First-principles data

| compound | space group | system | theory | remark | result | expt. |
|---|---|---|---|---|---|---|
| trigonal CaCd2P2 | P-3m1 | under an applied pressure of 6 GPa | PBE+D3(BJ) | - | hole mass (harmonic mean over directions) 0.201 m_e | - |
| orthorhombic ordered Hf0.5Ti0.5Si | Cmmm | - | r2SCAN | doubtful: it includes the strain energy of another functional's geometry | formation energy -0.45 eV/atom | - |
| C15 HfZn2 | - | - | PBEsol | without LO-TO splitting | highest zone-center phonon 288 cm-1 | - |
| tetragonal O5SnW | I4mm | - | SCAN | doubtful | hole mass (harmonic mean over directions) 1.517 m_e | - |
| CaF2-type cobalt disilicide | - | +1% [111] uniaxial strain | PBEsol | - | lowest optical phonon at the zone centre (negative if imaginary) 334.3 cm⁻¹ | - |
| willemite-II Si3N4 | I-43d | +2% biaxial strain in the (001) plane, other dimensions held | PBE0@PBE | - | calculated smallest direct gap 6.262 eV | unstrained Si3N4 (cubic spinel, Fd-3m): band gap 4.8 eV (powder, soft X-ray absorption and emission spectroscopy) |
| tetragonal ordered In0.5Al0.5Sb | P-4m2 | +0.8% [001] uniaxial strain | PBE | - | lowest optical phonon at the zone centre (negative if imaginary) 52.61 cm⁻¹ | - |
| cubic Co4NbTi | F-43m | - | PBEsol | - | lattice constant a 6.608 Å; density 8.666 g/cm³; mean distance to the nearest neighbour 2.463 Å; shortest distance from Nb to its first shell of neighbours 2.741 Å; longest distance from Nb to its first shell of neighbours 2.861 Å | - |
| orthorhombic O6Si2Sn | C222 | - | HSE06@PBE | - | calculated smallest direct gap 5.162 eV | - |
| tetragonal Al2BaMg3Nb2O12 | I4mm | - | r2SCAN | - | formation energy -2.85 eV/atom | - |
| trigonal AlGa3In2Sb6 | P3m1 | - | r2SCAN | - | formation energy -0.20 eV/atom | - |
| monoclinic ordered SnS0.25Se0.75 | Pm | under an applied pressure of 2 GPa | rev-vdW-DF2 | - | volume 25.2 Å³/atom | - |
| Y5InN6 | P2/m | - | PBEsol | - | mean distance from the Y site to its 6 nearest neighbours 2.410 Å | - |
| orthorhombic ordered Sn0.5Ge0.25Si0.25 | Pmm2 | - | rSCAN | doubtful | density of states within about 0.2 eV of the Fermi level 0.045 states/eV per atom | - |
| zabuyelite (Li2CO3) | C2/c | -0.75% biaxial strain in the (100) plane | PBEsol | - | calculated band gap 5.03 eV | unstrained Li2CO3 (C2/c): optical gap 7.5 eV (roughly, between 7.1 and 7.6 eV by the onset's assumed shape, at 295 K, by reflection electron energy loss spectroscopy) |
| MgZnTe2 | P3m1 | - | PET-OMat-S+D3(BJ) (machine-learned potential) | without LO-TO splitting | highest zone-center phonon 270 cm-1 | - |
| hexagonal Ag2La | P6/mmm | - | PBEsol | - | density 8.396 g/cm³; mean distance to the nearest neighbour 2.927 Å; lattice constant a 4.766 Å; lattice constant c 3.566 Å; mean distance from the Ag site to its 3 nearest neighbours 2.751 Å | - |
| tetragonal Nb2O6PbSr | P4/mmm | -2% [001] uniaxial strain | PBEsol | - | density of states within about 0.2 eV of the Fermi level 0.298 states/eV per atom | - |
| rhombohedral O8Si3Ti | R3m | - | PBE | - | formation energy -2.70 eV/atom | - |
| rhombohedral ordered GaP0.5As0.5 | R3m | lattice parameters set to In2PAs values | LDA | doubtful | shear modulus (Hill average) 33.88 GPa; Young's modulus (Hill average) 67.26 GPa; elastic constant C11 68.61 GPa; elastic constant C12 0.68 GPa; elastic constant C13 -3.15 GPa; elastic constant C33 72.92 GPa | - |
| monoclinic Ge2HfO8Si | Pm | +1.6% equibiaxial strain in (001) | r2SCAN+rVV10 | doubtful: it includes the strain energy of another functional's geometry | energy relative to the unstrained cell 9.081 meV/atom | - |
| orthorhombic ordered AlP0.75As0.25 | Amm2 | - | PBE | - | static dielectric constant 10.7 | - |
| monoclinic ordered In0.5Al0.5N | Cm | under uniaxial strain of +3.6% in the [010] direction, other dimensions fixed | HSE06@PBE | - | calculated band gap 2.09 eV | In0.5Al0.5N (alloy, wurtzite, P63mc): optical gap 2.56 eV (film, sputtered on sapphire, degenerate n-type 10^20-10^21 cm-3, Burstein-Moss shifted) |
| PbZrO3 | Amm2 | at 6 GPa | LDA | - | volume 13.6 Å³/atom | PbZrO3 (Amm2) at ambient pressure: volume 14.36 Å³/atom (diffraction) |
| Sn4AsF4Cl | Cm | - | rev-vdW-DF2 | doubtful | hole mass (harmonic mean over directions) 0.439 m_e | - |
| rhombohedral Ir3Ru4 | R-3m | - | LDA | doubtful: it includes the strain energy of another functional's geometry | formation energy 0.01 eV/atom | - |
| GaSb (gallium(III) antimonide) | - | -1.6% [001] uniaxial strain | r2SCAN | - | volume 28.7 Å³/atom | - |
| orthorhombic Co4CuNi3 | Pmmm | - | PBE | - | density of states within about 0.2 eV of the Fermi level 1.185 states/eV per atom; spin polarisation near the Fermi level -73.24 %; largest spin moment on one atom 1.771 μB | - |
| hexagonal InS (indium(II) sulfide) | P63/mmc | - | PBE+D3(BJ) | - | calculated band gap 0.81 eV | InS (β, orthorhombic, Pnnm): band gap 2.07 eV (indirect) |
| hexagonal Ge2Ni6Si | P-6 | - | PBEsol | - | density of states within about 0.2 eV of the Fermi level 0.410 states/eV per atom | - |
| tetragonal Ag2As3CsIn2 | P-4m2 | +1.5% equibiaxial strain in (001) | SevenNet-0 (machine-learned potential) | - | volume 28.5 Å³/atom | - |
| beta-MnNi | - | - | LDA+SOC | - | magnetic moment 2.11 μB/atom | - |